PBE0@PBE predicts that cubic lanthanum aluminate has a calculated band gap of 5.79 eV. As measured, LaAlO3 (perovskite, R-3c) has a band gap of 5.6 eV.
PBE+D3(BJ) gives gamma-GaSe (space group R3m) a calculated band gap of 0.79 eV. Experiment gives it a band gap of 2.01 eV (295 K, photoluminescence peak).
HSE06@PBE gives ferroelectric lithium niobate ((0001) in-plane biaxial strain of -1.5%) a calculated band gap of 5.48 eV. Experiment gives unstrained LiNbO3 (R3c) a band gap of 4.0 eV (approximate).
GW (G0W0@PBEsol) gives zinc-blende cadmium selenide a calculated band gap of 1.22 eV. In the lab, it shows a band gap of 1.7 eV (zincblende, 300 K).
PBE gives Ti2AgCu (space group P4mm) (sheared by +2.25% between the [001] and [100] axes) a calculated band gap of 0.00 eV.
GW (G0W0@PBE) predicts that ordered In0.5Ga0.5Se (space group P6_3mc) has a calculated band gap of 1.18 eV.
PBE gives YAlO3 (yttrium orthoaluminate) (space group R3m) a calculated band gap of 3.49 eV.
PBE gives BaHfInSi2 (space group Cmmm) (fixed BaHfInGe2 cell) a calculated band gap of 0.00 eV.
rVV10 predicts that VCoP2S6 (space group C2) has a calculated band gap of 0.00 eV.
HSE06@PBE gives InAlO3 (space group R3c) ((0001) in-plane biaxial strain of -1%) a calculated band gap of 4.14 eV.
MS2 gives MoPb2 (space group P6_222) (remark: doubtful: so small a gap may close between the k-points) a calculated band gap of 0.03 eV.
HSEsol predicts that a nanosheet of ordered NbS1.5Se0.5 has a calculated band gap of 0.00 eV.
optB88-vdW gives ZrTi2N3 (space group Immm) (-2% strain applied along the [010] axis) a calculated band gap of 0.00 eV.
HSE06 predicts that AlN (aluminum nitride) (space group Pa-3) has a calculated band gap of 3.49 eV. Experiment gives AlN (wurtzite, P63mc) a band gap of 6.02 eV (298 K).
PBE predicts that hexagonal molybdenum phosphide has a calculated band gap of 0.00 eV. In experiments on it, the band gap is 0 eV (a metal, no gap).
PBE0 predicts that FeGa3 (iron trigallide) (space group P4_2/mnm) (under biaxial strain of +2.4% in the (001) plane, other dimensions fixed) has a calculated band gap of 1.59 eV.
PBEsol gives PtPdGeSi (space group P21) a calculated band gap of 0.00 eV.
HSE06@PBE predicts that InPS4 (space group I-4) (under an applied pressure of 4 GPa) has a calculated band gap of 3.24 eV. When InPS4 (I-4) at ambient pressure is measured, the band gap is 3.44 eV.
PBE+D3 gives CsRbPb2Sn2O7 (space group P3) (+1% strain applied along the [1-100] axis) (remark: doubtful: the cells may differ in a second way, such as a distortion that only some of them made, so their differences needn't come from the stated change) a calculated band gap of 2.78 eV.
HSEsol predicts that ordered AlAs0.8Sb0.2 (space group I-4m2) ((001) in-plane biaxial strain of -0.5%) has a calculated band gap of 1.75 eV.
HSE03 predicts that rock-salt yttrium nitride has a calculated band gap of 0.88 eV. Experiment gives YN (Fm-3m) a band gap of 1.5 eV.
PBE gives Ba2TiSnO6 (space group Fm-3m) a calculated band gap of 3.03 eV.
HSE06 predicts that ordered Mg0.5Hg0.5In2S4 (space group F-43m) ((110) in-plane biaxial strain of +1.5%) has a calculated band gap of 1.72 eV.
r2SCAN predicts that InGa2P2Sb (space group I-4m2) has a calculated band gap of 0.44 eV.